r2SCAN+rVV10 gives orthorhombic MnFePBr (Pmm2, no. 25) a net magnetic moment of 1.4 μB per atom.

LDA gives a sheet of 2H-VS2 (P63/mmc) (2 layers) a net magnetic moment of 0.0 μB per atom.

PBEsol gives hexagonal Cr<sub>2</sub>SbTe (11-20) (P-6m2, no. 187) (6.0 Å thin film) a net magnetic moment of 1.7 μB per atom.

PBEsol predicts that cubic GdN (001) (Fm-3m, no. 225) (4.9 Å thin film) has a net magnetic moment of 3.5 μB per atom.

PBEsol predicts that cubic Co (111) (Fm-3m, no. 225) (8.1 Å thin film) has a net magnetic moment of 1.7 μB per atom.

vdW-DF-cx gives rock-salt NiO (001) (8.4 Å thin film) (remark: not the ground state) a net magnetic moment of 0.8 μB per atom.

PBE predicts that tetragonal MnFeNi<sub>2</sub> (110) (P4/mmm, no. 123) (7.4 Å thin film) has a net magnetic moment of 2.0 μB per atom.

PBE predicts that tetragonal HfCoNiSi<sub>2</sub> (I-4m2, no. 119) has a net magnetic moment of 0.1 μB per atom.

LDA predicts that tetragonal CaMnSi (100) (P4/nmm, no. 129) (7.9 Å thin film) has a net magnetic moment of 0.7 μB per atom.

PBE gives rhombohedral AgCrTe<sub>2</sub> (11-20) (R3m, no. 160) (4.1 Å thin film) a net magnetic moment of 0.8 μB per atom.

PBE gives Sr2FeNiO6 (P4/mmm) a net magnetic moment of 0.4 μB per atom. In the lab, SrFe0.5Ni0.5O3 (alloy, Pm-3m) shows a saturation moment per atom of 0.36 μB (5 K, SQUID magnetometry).

PBE predicts that tetragonal KFe<sub>2</sub>As<sub>2</sub> (I4/mmm, no. 139) has a net magnetic moment of 0.3 μB per atom.

r2SCAN predicts that orthorhombic Fe<sub>3</sub>CoPtNi (010) (Amm2, no. 38) (7.4 Å thin film) has a net magnetic moment of 2.0 μB per atom.

PBE predicts that orthorhombic MnP (Pnma) has a net magnetic moment of 0.7 μB per atom. In experiments on it, the saturation moment per atom is 0.65 μB (MnP type, saturation magnetisation).

PBE predicts that monoclinic VSnSSe<sub>3</sub> (Cm, no. 8) has a net magnetic moment of 0.1 μB per atom.

PBEsol predicts that cubic CoGe (Pm-3m, no. 221) has a net magnetic moment of 0.3 μB per atom.

r2SCAN predicts that rhombohedral ScLa<sub>2</sub>FeO<sub>6</sub> (R-3, no. 148) (remark: not the ground state) has a net magnetic moment of 0.5 μB per atom.

AM05 gives alpha-Fe (001) (5.6 Å thin film) a net magnetic moment of 2.7 μB per atom.

WC predicts that VO2 (Pnma) has a net magnetic moment of 0.3 μB per atom.

AM05 gives tetragonal TiAu<sub>2</sub> (I4/mmm, no. 139) a net magnetic moment of 0.0 μB per atom.

optB88-vdW predicts that monoclinic NiNbO<sub>4</sub> (001) (P2/c, no. 13) (7.5 Å thin film) has a net magnetic moment of 0.2 μB per atom.

PBE predicts that hexagonal CsVBr<sub>3</sub> (P6<sub>3</sub>/mmc, no. 194) (remark: not the ground state) has a net magnetic moment of 0.6 μB per atom.

PBE gives hexagonal GdCl<sub>3</sub> a net magnetic moment of 1.8 μB per atom. Measurements on GdCl3 (P63/m) find a saturation moment per atom of 1.75 μB.

LDA gives the (0001) surface of LiFe6Ge4 (R-3m) (6.4 Å film) a net magnetic moment of 0.9 μB per atom.